{"formula": "mercury indium selenide (HgIn2Se4)", "sg": "I-4, #82", "experiment": "band gap = 1.45 eV", "xc": "HSE06", "computed least direct gap [eV]": 1.45}
{"formula": "As2RuTe", "sg": "P-1, #2", "xc": "HSE06", "computed least direct gap [eV]": 0.50}
{"formula": "Cd2HfO6Sn", "sg": "R3, #146", "xc": "r²SCANh", "computed least direct gap [eV]": 3.64, "density [g/cm³]": 7.90, "energy above competing phases [meV/atom]": 42}
{"formula": "cubic ZIS", "experiment": "density = 4.74 g/cm³ (spinel, prepared at 40 kbar and 670 K, quenched); ZnIn2S4 (hexagonal, P63mc): band gap = 2.4 eV (powder, UV-vis diffuse reflectance)", "xc": "HSE06+D3", "computed least direct gap [eV]": 2.74, "density [g/cm³]": 4.83, "energy above competing phases [meV/atom]": -17}
{"formula": "S3SeSi2", "sg": "P2221, #17", "xc": "r²SCANh", "computed least direct gap [eV]": 3.81, "density [g/cm³]": 2.75, "energy above competing phases [meV/atom]": 26}
{"formula": "CuSeO4", "sg": "P21/m", "xc": "HSE06", "computed least direct gap [eV]": 3.80}
{"formula": "TaON", "sg": "R-3m", "experiment": "TaON (C2/m): smallest direct gap = 2.59 eV (powder, optical)", "xc": "HSE06", "computed least direct gap [eV]": 2.78}
{"formula": "F3O3PSr2", "sg": "P1, #1", "xc": "HSE06", "computed least direct gap [eV]": 7.40}
{"formula": "SrAg2SnSe4", "sg": "I222", "xc": "HSEsol", "computed least direct gap [eV]": 1.02, "computed band gap with spin-orbit coupling [eV]": 0.56, "density [g/cm³]": 5.83, "energy above competing phases [meV/atom]": 4}
{"formula": "CuZnBS3", "sg": "C2221", "xc": "HSE06", "computed least direct gap [eV]": 3.40}
{"formula": "As4Ba4BeHg", "sg": "C2/m, #12", "xc": "HSE06", "computed least direct gap [eV]": 0.89}
{"formula": "CuGaI4", "sg": "P-42c, #112", "xc": "HSE06", "computed least direct gap [eV]": 2.04}
{"formula": "F3Sn", "sg": "Fm-3m, #225", "xc": "HSE06", "computed least direct gap [eV]": 4.69}
{"formula": "FMnO3Ta", "sg": "Pc, #7", "xc": "r²SCAN+U", "computed least direct gap [eV]": 3.11}
{"formula": "Ba2Sr(O2)3", "sg": "Immm", "xc": "HSE06", "computed least direct gap [eV]": 3.90, "density [g/cm³]": 5.39, "energy above competing phases [meV/atom]": 19}
{"formula": "Cs2P2Pd", "sg": "Cmcm, #63", "xc": "HSE06", "computed least direct gap [eV]": 1.82}
{"formula": "Au2CClCs4N", "sg": "R3m, #160", "xc": "HSE06", "computed least direct gap [eV]": 3.98}
{"formula": "Cs4I3Cl", "sg": "Pmmm", "xc": "HSE06", "computed least direct gap [eV]": 4.82}
{"formula": "Br6PbRb2Zn", "sg": "C2/m, #12", "xc": "HSE06", "computed least direct gap [eV]": 3.81}
{"formula": "α-molybdenum tetrachloride", "xc": "r²SCAN+U+rVV10", "computed least direct gap [eV]": 0.78}
{"formula": "RbOH·2H2O", "sg": "Pmm2", "xc": "r²SCAN+rVV10", "computed least direct gap [eV]": 4.72}
{"formula": "Li2SrAs2", "sg": "I4/mmm", "xc": "HSEsol", "computed least direct gap [eV]": 0.96, "density [g/cm³]": 4.20, "energy above competing phases [meV/atom]": -9}
{"formula": "BLiMgN2", "sg": "I-4m2, #119", "xc": "HSE06", "computed least direct gap [eV]": 4.70}
{"formula": "BaFe2S3", "sg": "Cmcm, #63", "xc": "HSE06", "computed least direct gap [eV]": 2.28}